According to PET-OMat-S (machine-learned potential), Cu1 Rb5 Se3 (#189) (+1% isotropic strain within the (11-20) plane) has a volume of 41.5 Å³/atom. At the r2SCAN level, Hf1 O9 Sr3 Ti2 (#123) (+1% isotropic strain within the (100) plane) shows a volume of 12.8 Å³/atom. According to r2SCAN, ordered Ta<sub>0.5</sub>Nb<sub>0.5</sub>Ru<sub>3</sub> (#123) (under uniaxial strain of -1.5% in the [100] direction) has a volume of 14.5 Å³/atom. At the PBEsol level, rock salt KCl shows a volume of 30.7 Å³/atom. Measurements on it find a volume of 30.94 Å³/atom (diffraction). At the PET-MAD-S 1.6 (machine-learned potential) level, Cd1 Pb5 Te6 (#12) (under uniaxial strain of +1% in the [100] direction) shows a volume of 34.0 Å³/atom. According to PBE, Si1 Ti1 (#65) has a volume of 14.6 Å³/atom. According to PBEsol, Pt1 Te4 V1 (#164) has a volume of 24.9 Å³/atom. According to PET-MAD-S 1.6 (machine-learned potential), Al1 N4 Sc2 Y1 (#5) has a volume of 11.5 Å³/atom. At the PBEsol level, Si4 W3 Zr1 (#25) (remark: doubtful) shows a volume of 15.3 Å³/atom. At the SevenNet-0 (machine-learned potential) level, Cu1 Li2 O2 (#71) shows a volume of 10.1 Å³/atom. In experiments on it, the volume is 9.85 Å³/atom (diffraction). At the PBE level, GeOHCl (Pmm2) shows a volume of 16.1 Å³/atom. At the RPBE level, orthorhombic BaTiO<sub>3</sub> shows a volume of 14.1 Å³/atom. When it is measured, the volume is 12.85 Å³/atom (diffraction). According to PBEsol, ordered Sc<sub>0.8</sub>In<sub>0.2</sub>N (#12) has a volume of 11.4 Å³/atom. At the rigid-ion Morse (force field) level, Ba4 O10 Ti3 (#64) (under uniaxial strain of +1.2% in the [010] direction) (remark: doubtful) shows a volume of 14.0 Å³/atom. According to PBE+D3(BJ), w-BN (+1.5% isotropic strain within the (0001) plane) has a volume of 6.0 Å³/atom. In the lab, unstrained BN (F-43m) shows a volume of 5.91 Å³/atom (diffraction). According to PBEsol, O9 Sn1 Sr3 Ti2 (#65) has a volume of 12.3 Å³/atom.